Calculated properties

| Formula | Space group | Theory | Result | measured |
|---|---|---|---|---|
| La$_2$Mn$_2$I | P6$_3$/mmc, no. 194 | PBE | total magnetic moment per atom 0.00 μB/atom | - |
| SnP$_4$F$_2$ | Pm, no. 6 | HSE06 | calculated minimum direct band gap 1.31 eV | - |
| BaBePH | P3m1 | PBE | calculated density 4.27 g/cm3; decomposition energy (negative if stable) -32 meV per atom; atomisation energy per atom 3.53 eV per atom | - |
| lithium dititanate | P2/m, no. 10 | DD-r2SCANH | excess of the smallest direct bandgap over the fundamental bandgap at the DD-r2SCANH level 0.16 eV | - |
| AgPbF7 | P-1 | HSE06 | calculated E$_{gap}$ 3.23 eV | - |
| K$_3$Ac$_2$Te$_4$I | Cm, no. 8 | r2SCAN+rVV10 | volume per atom 44.9 A^3/atom | - |
| Mn$_3$Sn$_2$ | Pnma, no. 62 | r2SCAN | volume per atom 18.5 A^3/atom | - |
| jacobsite (manganese ferrite) | - | r2SCAN+U | volume per atom 11.1 A^3/atom | volume 10.96 Å³/atom (diffraction) |